DFT results

crystal; space group; method; volume [Å³ per atom]; experimental value
Ti3AgN; Cmcm; DFT (r2SCAN); 14.2; -
MnCo5Ga2; P4/mmm; DFT (r2SCAN); 11.5; -
cubic Al32AsN31; P-43m; DFT (r2SCAN); 10.7; -
CsLuCdTe3; Cmcm; hybrid DFT (HSE06); 37.9; volume 36.40 Å³/atom (293 K, diffraction)
orthorhombic SbAsSe3; Pnma; r2SCAN+D4; 26.0; -
half-Heusler CaAuBi; -; r2SCAN+rVV10; 27.0; volume 26.80 Å³/atom (diffraction)
Na2Zn3; Immm; DFT (r2SCAN); 21.4; -
tetragonal Sr2HfO4; P42/ncm; hybrid DFT (HSE06); 15.2; -